Task: estimate the r2SCAN+U result for Mn3O4F2 in #12.
Answer: formation energy -2.2 eV/atom

Q: What does DFT-r2SCAN give for La2Mg6Sn3 in #189?
A: The 5p-projected electron count per Sn site in the occupied bands is 3.8 and the EF-referenced center of mass of the occupied Sn 5p partial DOS is -2.29 eV.

Q: What does DFT-r2SCAN give for Zr2Rh5Ir in #55?
A: The wavelength at the reflectance minimum is 540 nm and the reflectance at the dip is 44 %.

Q: What does r2SCAN+U give for Li4CrMoO6 in C2?
A: The magnetic moment is 0.0 μB per atom.

Q: What does DFT-r2SCAN give for Cu6Au3Ga in #11?
A: The Cu–Ga nearest-neighbor distance is 2.49 Å, the shortest Cu–Cu bond length is 2.57 Å and the Cu–Au nearest-neighbor distance is 2.58 Å.

Task: estimate the DFT-r2SCAN result for HfTi3C2As2 in #156.
Answer: avg. Bader vol. (Hf) 12.3 Å³, avg. Bader vol. (Ti) 9.1 Å³, avg. Bader vol. (C) 14.2 Å³ and avg. Bader vol. (As) 21.7 Å³

Q: What does DFT-r2SCAN give for RbAcGeO4 in P21/m?
A: The electron effective mass me* at 12° from the (001) normal is 0.44 m0 and the conduction-band effective mass normal to that direction is 0.43 m0.

Task: estimate the r2SCAN+rVV10 result for Li2Sr5Cl12 in #12.
Answer: Li–Cl nearest-neighbor distance 2.44 Å and Sr–Cl nearest-neighbor distance 2.79 Å

Task: estimate the DFT-HSE06 result for FeZrF6 in #71.
Answer: calculated Eg (direct) 3.82 eV

Q: What does DFT-r2SCAN give for VMn3Ir4 in #47?
A: The avg. Bader vol. (V) is 8.8 Å³, the avg. Bader vol. (Mn) is 9.6 Å³ and the avg. Bader vol. (Ir) is 17.9 Å³.

Q: What does DFT-r2SCAN give for strontium difluoride in #189?
A: The average volume per atom is 15 Å3/atom.
Experiment gives SrF2 (Fm-3m) a volume of 15.54 Å³/atom (diffraction).

Q: What does DFT-r2SCAN give for CaTaNi10 in #47?
A: The unscreened plasma frequency is 3.51 eV, the rms band velocity at the Fermi level is 2.81 ×10⁵ m/s, the product of resistivity and mean free path is 12.8 ×10⁻¹⁶ Ω m², the minimum plasma frequency is 2.82 eV, the maximum plasma frequency is 4.08 eV and the electrical resistivity times electron mean free path (ρ·λ) for transport along the best axis is 9.56 ×10⁻¹⁶ Ω m².